InKOSe (Pmm2, #25) by GGA-PBEsol => density of states N(E) averaged over approximately EF ± 0.2 eV 0.145 states/eV per atom
Sn2Cu3Ag3 (Pm, #6), [010]–[100] shear strain: +1.5% by GGA-PBEsol => mean nearest-neighbour (NN) spacing 2.732 Å, distance from silver to the closest atom in its first coordination shell 2.693 Å, longest Ag–X distance (X = first-shell neighbor) 3.128 Å
IrRhO4 (Cmmm, #65), at a pressure of 16 GPa by r²SCAN => density of states N(E) averaged over approximately EF ± 0.2 eV 0.466 states/eV per atom
Sn2Ni3Mn3 (Amm2, #38) by GGA-PBEsol => magnetic moment per atom 0.88 μ_B/atom [expt.: Ni1.5Mn1.5Sn (alloy, Fm-3m): saturation moment per atom = 1 μB (3 K, SQUID M(H) extrapolated from 7 T to zero field)]
TaScBa2O6 (P4/mmm, #123) by GGA-PBE => volume per atom 14.3 Å^3/atom
NiAs-type CuSn (P63/mmc, #194), under uniaxial strain of -4.5% in the [0001] direction by GGA-PBE => density of states N(E) averaged over approximately EF ± 0.2 eV 0.330 states/eV per atom, Fermi velocity averaged over the Fermi surface 11.62 10⁵ m/s, stress along the uniaxial loading direction (positive for tension) -7.127 GPa
Al2Ga6NP7 (Pm, #6), +1.6% (100) biaxial strain, out-of-plane dimension fixed by rSCAN => calculated lowest direct band-gap energy E_dir 1.000 eV
AgNO3 (R-3c, #167), lattice parameters set to NaNO3 values by HSE06@PBE => calculated lowest direct band-gap energy E_dir 3.141 eV